First-principles data

crystal & symmetry & case & theory & result & experimental value \\
\hline
tetragonal AuH$_4$WNS$_4$ & I$\bar{4}$ & cell parameters taken from AgH$_4$WNS$_4$ & rVV10 & calculated VBM–CBM gap 1.37 eV & - \\
trigonal SnAlTe$_3$ & P$\bar{3}$1m & (0001) plane strained biaxially by +2% & r2SCAN+rVV10 & perpendicular strain ε$_⊥$ along the (0001) normal -1.200 % & - \\
rhombohedral NaF$_3$ & R$\bar{3}$m & - & HSE & formation energy -1.21 eV per atom & - \\
TeO2 & Fdd2 & +3% biaxial strain in the (001) plane, other dimensions held & PBE0 & calculated lowest direct bandgap 5.646 eV & unstrained TeO2 (alpha-TeO2 (paratellurite), P41212): smallest direct gap = 3.79 eV (powder, diffuse reflectance spectroscopy) \\